Calculations on orthorhombic MgHg2O3 in No. 36 with MACE-MPA-0 (machine-learned potential) yield a wavenumber of the lowest-lying optical phonon at the Brillouin zone centre (negative if imaginary) of 23.18 cm-1.

With EAM (force field), we obtain for hexagonal TaWCo6 in No. 187 a wavenumber of the lowest-lying optical phonon at the Brillouin zone centre (negative if imaginary) of 41.43 cm-1.

Calculations on In2Ga2N3As in Pmm2 with GFN1-xTB (tight binding) yield a wavenumber of the lowest-lying optical phonon at the Brillouin zone centre (negative if imaginary) of 44.86 cm-1.

Calculations on rhombohedral Bi2Te2S in No. 166 (biaxial ε_∥ = +1.2%, (0001) plane) with PET-OMAD-S+D3(BJ) (machine-learned potential) yield a wavenumber of the lowest-lying optical phonon at the Brillouin zone centre (negative if imaginary) of 43.08 cm-1.

Calculations on tetragonal SnZr2GeO8 in No. 115 with MACE-MPA-0 (machine-learned potential) yield a wavenumber of the lowest-lying optical phonon at the Brillouin zone centre (negative if imaginary) of -122.4 cm-1.

With PET-OMAD-S+D3(BJ) (machine-learned potential), we obtain for rhombohedral ScSbSe3 in No. 160 a wavenumber of the lowest-lying optical phonon at the Brillouin zone centre (negative if imaginary) of 56.93 cm-1.

Calculations on trigonal Sn3Bi2 in No. 164 (fixed Pb3Bi2 cell) with DFT (PBEsol) yield a wavenumber of the lowest-lying optical phonon at the Brillouin zone centre (negative if imaginary) of 34.91 cm-1.

Calculations on beta-quartz SiO2 (uniaxially strained by +1% along [0001], zero transverse strain) with Vashishta (force field) yield a wavenumber of the lowest-lying optical phonon at the Brillouin zone centre (negative if imaginary) of -95.88 cm-1.

With SevenNet-l3i5 (machine-learned potential), we obtain for orthorhombic ZrWTi2O8 in No. 47 a wavenumber of the lowest-lying optical phonon at the Brillouin zone centre (negative if imaginary) of -257.2 cm-1.

Calculations on SiGe in P-3m1 (+4.5% biaxial strain in the (0001) plane) with DFT (PBE) yield a wavenumber of the lowest-lying optical phonon at the Brillouin zone centre (negative if imaginary) of 47.90 cm-1.

With DFT (PBE), we obtain for tetragonal ordered Hf0.5Ti0.5O2 in No. 115 a wavenumber of the lowest-lying optical phonon at the Brillouin zone centre (negative if imaginary) of -138.6 cm-1.

Calculations on Sn5SeTe4 in I4/mmm with DFT (PBEsol) yield a wavenumber of the lowest-lying optical phonon at the Brillouin zone centre (negative if imaginary) of -47.19 cm-1.

With PET-MAD-S 1.6 (machine-learned potential), we obtain for trigonal ordered Sn0.25Si0.75 in No. 156 (uniaxially strained by +2.4% along [1-100]) a wavenumber of the lowest-lying optical phonon at the Brillouin zone centre (negative if imaginary) of 81.54 cm-1.

Calculations on 2H-ScCuO2 in P63/mmc (+1.6% biaxial strain in the (0001) plane) with DFT (PBE) yield a wavenumber of the lowest-lying optical phonon at the Brillouin zone centre (negative if imaginary) of 50.74 cm-1 and a direction-averaged optical dielectric constant of 5.810.

Calculations on tetragonal Zr4CoHg in No. 97 with MACE-MPA-0 (machine-learned potential) yield a wavenumber of the lowest-lying optical phonon at the Brillouin zone centre (negative if imaginary) of 28.93 cm-1.

Calculations on tetragonal Si3C in No. 115 with Tersoff (force field) yield a wavenumber of the lowest-lying optical phonon at the Brillouin zone centre (negative if imaginary) of 332.4 cm-1.

With revPBE, we obtain for trigonal AgInPCl in No. 156 (+4.5% (10-10) biaxial strain, out-of-plane dimension fixed) a wavenumber of the lowest-lying optical phonon at the Brillouin zone centre (negative if imaginary) of 23.08 cm-1.

Calculations on h-BN in P63/mmc (-1.5% biaxial strain in the (0001) plane) with rev-vdW-DF2 yield a wavenumber of the lowest-lying optical phonon at the Brillouin zone centre (negative if imaginary) of 34.63 cm-1.

Calculations on trigonal SrMg2N2 in No. 164 with DFT (PBE) yield a wavenumber of the lowest-lying optical phonon at the Brillouin zone centre (negative if imaginary) of 131.3 cm-1, a direction-averaged optical dielectric constant of 6.147 and a n_avg (long-wavelength limit, mean over directions) of 2.479.

Calculations on orthorhombic Ba2SrTi3O9 in No. 25 with r2SCAN meta-GGA yield a wavenumber of the lowest-lying optical phonon at the Brillouin zone centre (negative if imaginary) of -106.9 cm-1.

With DFT (PBEsol), we obtain for orthorhombic MnFePdNi in No. 47 a wavenumber of the lowest-lying optical phonon at the Brillouin zone centre (negative if imaginary) of 136.3 cm-1.

Calculations on orthorhombic GeTiSe4 in No. 65 with DFT (PBE) yield a wavenumber of the lowest-lying optical phonon at the Brillouin zone centre (negative if imaginary) of -54.70 cm-1.

Calculations on hexagonal Ba2H3NO6 in No. 189 (biaxial ε_∥ = +3.6%, (0001) plane) with DFT (PBEsol) yield a wavenumber of the lowest-lying optical phonon at the Brillouin zone centre (negative if imaginary) of -35.81 cm-1, a direction-averaged optical dielectric constant of 2.895, a n_avg (long-wavelength limit, mean over directions) of 1.701 and a birefringence Δn (n_e − n_o) of -0.054. In experiments on unstrained Ba2H3NO6 (P-62m), the size of the birefringence is 0.08 (at 589.6 nm, retardation in a polarizing microscope).

Calculations on RhPd in P4/mmm (-3.6% uniaxial strain along [110]) with DFT (PBEsol) yield a wavenumber of the lowest-lying optical phonon at the Brillouin zone centre (negative if imaginary) of 153.4 cm-1.